First-principles data

DFT (PBEsol) predicts that C3Si2Zr [Imm2] (with the lattice vectors of TiSi2C3) has a computed smallest direct gap of 0.216 eV.
DFT (PBEsol) predicts that CdS4Se2Zn5 [P3m1] has a lowest optical phonon at the zone centre (negative if imaginary) of 29.08 cm⁻¹.
rVV10 predicts that HfS3TeZr [P3m1] (under biaxial strain of +1% in the (0001) plane, other dimensions fixed) (remark: without LO-TO splitting) has a top optical phonon of 303 cm-1.
PET-OMat-S (machine-learned potential) gives C6SiSn3 [R3m] a lowest optical phonon at the zone centre (negative if imaginary) of 41.49 cm⁻¹.
PET-OMat-S (machine-learned potential) gives HfMn3Ti2V6 [Immm] ((001) in-plane biaxial strain of -3.6%) a volume of 13.3 Å³/atom.
MACE-MPA-0+D3(BJ) (machine-learned potential) gives InAl2B2N5 [Imm2] (-3% uniaxial strain along [001]) an energy relative to the unstrained cell of 7.042 meV/atom and a uniaxial stress, positive in tension of -7.763 GPa.
PET-OMat-S (machine-learned potential) gives BaAu [R-3m] a shear modulus (Hill average) of 6.17 GPa, a Young's modulus (Hill average) of 16.97 GPa, an elastic constant C11 of 51.44 GPa, an elastic constant C12 of 36.75 GPa, an elastic constant C13 of 15.73 GPa and an elastic constant C33 of 16.88 GPa.
r2SCAN meta-GGA gives RbAlPH [P63mc] (-3% biaxial strain in the (0001) plane) (remark: without LO-TO splitting) a top optical phonon of 1716 cm-1.
r2SCAN meta-GGA gives BaLaPd2P2 [P-3m1] (at 1.5 GPa) a lattice constant a of 4.227 Å, a lattice constant c of 8.680 Å, a density of 6.811 g/cm³, a mean distance to the nearest neighbour of 2.709 Å, a shortest distance from Ba to its first shell of neighbours of 3.351 Å and a longest distance from Ba to its first shell of neighbours of 3.400 Å.
In the lab, BaAg5 (P6/mmm) shows a volume of 22.42 Å³/atom (diffraction). PET-OMat-S (machine-learned potential) predicts that BaAg5 [F-43m] has a volume of 22.7 Å³/atom.
r2SCAN+rVV10+SOC gives S3Se3Sn5Zn [R3] an energy of formation of -0.30 eV/atom.
r2SCAN meta-GGA predicts that C3Si3Sn2 [Pm] (under biaxial strain of +1% in the (100) plane, other dimensions fixed) has a density of states within about 0.2 eV of the Fermi level of 0.175 states/eV per atom, an energy relative to the unstrained cell of 2.156 meV/atom and a mean in-plane stress, positive in tension of 2.229 GPa.